TiSi2-type TiGe2, (111)-oriented surface
functional: DFT-r2SCAN
work function φ: 4.4 eV

Zn4MnTe4Se (I-4), (100)-oriented surface
functional: DFT-r2SCAN
surface formation energy: 0.4 J m-2

Ag3BiTe3 (R-3)
functional: r2SCAN+rVV10
bulk elastic modulus: 39 GPa

stannite Cu2HgGeTe4 (I-42m)
functional: r2SCAN+rVV10
bulk elastic modulus: 55 GPa

CaGe2O5 (P-1), (110) surface
functional: DFT-r2SCAN
surface formation energy: 0.7 J m-2

NaAl(CO3)(OH)2 (Imma)
functional: AFQMC on cohesion (against r2SCAN)
auxiliary-field quantum Monte Carlo correction to the cohesive energy: -0.03 eV per atom

MgHfO3 (R3c)
functional: DFT-HSE06
computed Eg^dir: 6.93 eV
density ρ: 7.32 g/cm^3
decomposition energy (negative if stable): 29 meV/atom

Ni7B3 (P6_3mc)
functional: DFT-r2SCAN
enthalpy of formation: -0.3 eV per atom

ordered Mg0.5Hg0.5PbAs2 (I-4)
functional: r2SCAN+rVV10
magnetic moment per atom: 0.0 μ_B/atom

rutile TiO2 (P42/mnm)
functional: r2SCAN+U
elastic shear modulus: 121 GPa
elastic modulus (E): 310 GPa
experimental value: shear modulus = 113.6 GPa (rutile, 298 K), Young's modulus = 283 GPa (rutile, ceramic)

ZrNb2C2 (C2/c)
functional: DFT-PBEsol
average volume per atom: 14 Å³/atom

Mn3Si2Se6 (P-31c)
functional: DFT-r2SCAN
enthalpy of formation: -0.7 eV per atom

rock-salt MgSe (Fm-3m)
functional: the RPA on formation and cohesion (on r2SCAN's orbitals)
cohesive energy in the random-phase approximation: 3.40 eV per atom
energy of formation from the elements within the RPA: -1.527 eV per atom
experimental value: formation enthalpy = -272 kJ/mol (NaCl type (B1), 298 K); MgSe (phase not stated): cohesive energy = 662 kJ/mol (heats of formation)

Y2GaGe2 (Immm)
functional: DFT-r2SCAN
average volume per atom: 22 Å³/atom

alpha-Cu(IO3)2, transition: Néel
functional: HSE06 fit to orders, Monte Carlo
Néel temperature TN from a fit to HSE06 energies of magnetic orderings: 2 K
experimental value: Néel temperature = 8 K (by magnetic susceptibility, on a powder)

Zn3MnS4 (P3m1)
functional: DFT-HSE06
average volume per atom: 21 Å³/atom

ScPO4·2H2O (P2_1/c), (001)-oriented surface
functional: r2SCAN+rVV10
surface formation energy: 0.6 J m-2

InSn3Te4 (P4/mmm)
functional: DFT-r2SCAN
elastic shear modulus: 24 GPa
elastic modulus (E): 60 GPa

Ca2ZnN2 (I4/mmm)
functional: diffusion Monte Carlo on cohesion (with LDA's fixed nodes, against r2SCAN)
DMC correction to the cohesive energy: -0.39 eV per atom

RaI2 (Fm-3m)
functional: DFT-r2SCAN
magnetic moment per atom: 0.0 μ_B/atom

CdAl4As4S (R3m)
functional: DFT-r2SCAN
magnetic moment per atom: 0.0 μ_B/atom

NiPtSi2 (P2_1/m)
functional: DFT-r2SCAN
elastic shear modulus: 86 GPa
elastic modulus (E): 224 GPa

La3Al2O7 (I4/mmm)
functional: DFT-r2SCAN
tensile strain at maximum stress: 18 %
theoretical tensile strength along c: 17.8 GPa

CsDyCdSe3 (Cmcm)
functional: r2SCAN+rVV10
enthalpy of formation: -1.6 eV per atom

K2TaCl6 (I4/mmm)
functional: DFT-r2SCAN
density ρ: 3.18 g/cm^3
decomposition energy (negative if stable): 9 meV/atom
atomization energy per atom: 3.83 eV per atom
experimental value: K2TaCl6 (phase not stated): density = 3.017 g/cm³

Mn2P4O13 (P21/c)
functional: r2SCAN+U
density ρ: 3.13 g/cm^3
decomposition energy (negative if stable): 10 meV/atom

YNi5Zn7 (Imm2)
functional: DFT-r2SCAN
density ρ: 7.99 g/cm^3
decomposition energy (negative if stable): 24 meV/atom
atomization energy per atom: 3.20 eV per atom
DOS at the Fermi level: 0.45 per eV per atom

zinc-blende BeSe (F-43m)
functional: r2SCAN's harmonic phonons
band-gap ZPR (fixed lattice, r2SCAN phonons): -153 meV
band gap renormalization at 300 K (fixed lattice, r2SCAN phonons): -205 meV

Sr12Zn2Co6O25 (C2/m)
functional: a learned potential, at 300 K with vibrations, on a structure that the potential relaxed and DFT didn't
V(300 K) from an ML potential including phonons: 13.28 Å³/atom

NaAsTe2 (C2)
functional: r2SCAN+rVV10
first-step mass loss due to Te release: 54.2 %

GdHg3 (P6_3/mmc), (10-10)-oriented surface
functional: DFT-PBEsol
work function φ: 4.0 eV

C2Te2F6 (P2_1/c), (10-1)-oriented surface
functional: r2SCAN+D4
surface formation energy: 0.1 J m-2